Calculated properties

compound & symmetry & method & average volume per atom [A^3/atom] & experiment \\
\hline
HgS & P42/mnm & PET-OMAD-S (machine-learned potential) & 27 & HgS (F-43m): volume 25.05 Å³/atom (diffraction) \\